DFT results

According to r²SCAN, Li2CuO2 (space group Immm) has a largest atomic moment of 0.64 μB, a magnetisation of 0.00 T and a lead of parallel spins over the best other order of -4 meV per magnetic atom. Experiment gives Li2CuO2 (Immm) an ordered moment of 0.963 μB (orthorhombic Immm, single crystal, for Cu, 2 K, single-crystal neutron diffraction) and a saturation moment per atom of 0.198 μB (single crystal, in a saturating field, 1.45 K, pulsed-field magnetization to 60 T).

At the r2SCAN+rVV10 level, Na8Li25F33 (space group P-1) shows a formation energy of -3.10 eV/atom.

According to PBE, ThSb (space group Pm-3m) has a volume of 28.8 Å³/atom. In the lab, ThSb (Fm-3m) shows a volume of 31.52 Å³/atom (diffraction).

According to r²SCAN, Sc3Pt2 (space group R-3) has a net magnetic moment of 0.00 μB/atom.

According to HSE06+D3, Hg5S3 (space group C2) has a calculated band gap of 0.87 eV.

At the PBE level, TiAuSn (space group F-43m) shows a formation energy of -0.22 eV/atom.

At the r²SCAN level, VS (space group P63/mmc) shows a calculated least direct gap of 1.25 eV.

At the r²SCAN level, FeNiB (space group Fmmm) shows a net magnetic moment of 0.84 μB/atom.

According to r2SCAN+rVV10, Ta2AsTe (space group R-3m) has a formation energy of -0.41 eV/atom.

At the PBEsol+DMFT at 1200 K with a fixed double counting level, perovskite SrCoO3 (double counting: fixed, kelvin: 1200) shows a magnetic ions' share of the states at the poorer edge of the gap by DMFT, taken as 0 if there is no gap or a wide band sets it of 0.0 %.

At the r2SCAN+rVV10 level, Ba3AsI3 (space group P21/m) shows a density of 4.49 g/cm³, an energy above competing phases of 32 meV/atom and a cohesive energy of 3.88 eV/atom.

At the HSEsol level, NaAgSnSe2 (space group Pmn21) shows a net magnetic moment of 0.00 μB/atom.

At the r²SCAN level, TlGaSnSe4 (space group P2) shows a formation energy of -0.53 eV/atom.

According to r²SCAN, CoPd3Be4 (space group P4/mmm) has a formation energy of -0.50 eV/atom.

At the DD-RSH-CAM with spin-orbit coupling level, Mg2ZnBeS4 (space group I-4) shows a calculated excess of the least direct gap over the band gap by DD-RSH-CAM of 0.00 eV.

At the r2SCANh level, K2LiScP2 (space group P-4m2) shows a net magnetic moment of 0.00 μB/atom.